Simulation summary

With vdW-DF3-opt2, we obtain for Al₂In₃Ta₃ in P6̄2m a formation energy from the elements of 0.14 eV per atom. With MACE-MPA-0 (machine-learned potential), we obtain for Cu₄BaP₂ in R3̄m a Hill shear modulus of 30.48 GPa, a polycrystalline Young's modulus (Hill) of 81.50 GPa, a single-crystal elastic constant C11 of 147.6 GPa, a single-crystal elastic constant C12 of 68.96 GPa, a single-crystal elastic constant C13 of 44.42 GPa and a single-crystal elastic constant C33 of 141.8 GPa. With HSE06, we obtain for 21R-carborundum (under uniaxial strain of +3.6% in the [11̄00] direction) a calculated min. direct gap of 3.814 eV. In experiments on unstrained SiC (cubic, F-43m), the smallest direct gap is 6.0 eV (300 K). Calculations on aluminum orthoniobate (AlNbO₄) in Cmmm with r2SCAN+D3(BJ) yield a volume per atom of 10.2 A^3/atom. Calculations on Ir₇Fe in Fm3̄m with r2SCAN+SOC (remark: not the ground state) yield a net magnetization of 0.55 μB per atom. With vdW-DF-cx, we obtain for TiCuP₂ in P4/nmm a calculated E_g of 0.00 eV. With PET-OMAD-S (machine-learned potential), we obtain for cadmium diarsenide (CdAs₂) in I4₁22 (remark: without LO-TO splitting) a maximum zone-center phonon frequency (no LO-TO splitting) of 247 cm^-1. With r2SCAN+D3(BJ), we obtain for Mg2Al2Te4Se in P-3m1 (-1% uniaxial strain along [1-100]) a volume per atom of 28.2 A^3/atom. With HSE06, we obtain for Ba2Zn4AlGaGe2 in Amm2 a calculated E_g of 0.00 eV. Calculations on SnSiO4 in Cmmm (-4.5% biaxial strain in the (001) plane) with LDA yield a calculated E_g of 2.78 eV. Calculations on In₅P₃As₂ in C2 with rev-vdW-DF2 (remark: doubtful: the gap is so narrow that the bands may be crossed or inverted) yield a calculated E_g of 0.04 eV. Experimentally, In5P3As2 (alloy, F-43m) has a band gap of 0.93 eV (film, 4 K, photoluminescence). Calculations on Pt₂RbKCs₂C₄ in Cm with SCAN0 yield a calculated E_g of 2.65 eV. With vdW-DF-C09, we obtain for Ca₃SeC₃ in Cmmm (under uniaxial strain of +0.5% in the [010] direction) a strain-induced change in total energy of 0.253 meV/atom and a uniaxial stress (tension positive) of 0.801 GPa. With PBEsol, we obtain for Ni₂SrGe₂ in I4/mmm a c-axis resistivity–mean free path product of 12.74 10⁻¹⁶ Ω m². Calculations on AlPdMg₅ in P4/mmm with PET-OMat-S (machine-learned potential) yield a bulk modulus B of 52 GPa. Calculations on Ti₂MoSiC₄ in P3m1 with HSE06 yield a formation energy from the elements of 0.00 eV per atom.